Simulation summary

Compound  Symmetry  Method  Remark  Atomic volume [Å^3/atom]  lab value
AuPd2InSn2  P-3m1  PET-OMat-S (machine-learned potential)  -  20.5  -
KMo₃Te₃  P6₃/m  DFT (PBEsol)  doubtful: two programs disagree under PBEsol  26.1  -
Pd₂Si₂Y  I4/mmm  DFT (r2SCAN)  -  17.0  -
CoNi₃Pt₃  Imm2  SevenNet-0 (machine-learned potential)  -  13.2  -
Hf₃Se₆Te₂Zr  Cm  rVV10  -  27.4  -
CoPSe  P2₁/c  DFT (PBEsol)  -  14.4  -
Cd2Hg2STe3  R3m  DFT (PBEsol)  -  31.9  -
Bi₄PSc₅  Immm  PET-OMat-S (machine-learned potential)  -  25.6  -
V8Se3S  I4mm  r2SCAN+D3(BJ)  -  15.2  -
MgRuO4  P2/c  DFT (r2SCAN)  -  10.6  -
BaSTe  P2₁/m  r2SCAN+D3(BJ)  -  33.2  -
GePtZr  P6₃mc  r2SCAN+SOC  -  17.9  GePtZr (Pnma): volume 16.91 Å³/atom (295 K, diffraction)
Hf₂N₃NbZr  R3m  DFT (PBEsol)  -  12.9  -
Cs2ZnSbH  P21/m  DFT (r2SCAN)  -  36.2  -
Cr₂V  Cmcm  DFT (r2SCAN)  -  11.8  -
AlCu₂Ta  P4/mmm  DFT (r2SCAN)  -  13.7  -
Pt5PdZn4  P4/mmm  DFT (r2SCAN)  -  14.4  -
CaGa₆Ni₃Pd  Amm2  DFT (PBEsol)  -  15.0  -
CaCo2P2  P4/nmm  SevenNet-l3i5 (machine-learned potential)  -  13.8  -
AgTa₇  Im3̄m  DFT (r2SCAN)  -  17.8  -
Sr3CaZn2  P4mm  DFT (r2SCAN)  -  35.5  -
SrIrIn4  Pmma  vdW-DF2  -  27.6  -
Au₈HfTiZn₆  Cmmm  DFT (r2SCAN)  -  16.3  -
Ge₈Si₃Sn₃  Cm  DFT (r2SCAN)  -  24.5  -
CuIrS₂  P2/m  DFT (r2SCAN)  -  16.8  -
In₄SSe₃  Pm  MACE-MPA-0+D3(BJ) (machine-learned potential)  -  29.4  -
Fr₂RbSb  P6₃/mmc  DFT (PBEsol)  -  52.5  -
SeV  Pnma  DFT (PBEsol)  -  15.2  SeV (P63/mmc): volume 16.59 Å³/atom (diffraction)
YCuOS  P4/nmm  MACE-MPA-0+D3(BJ) (machine-learned potential)  -  14.8  -
zircon-type O₄SiZr  -  DFT (r2SCAN)  -  11.0  volume 10.91 Å³/atom (diffraction)
AgCu  P4/mmm  DFT (PBEsol)  -  14.0  -
Al₆TaW  Cmmm  DFT (PBEsol)  -  15.2  -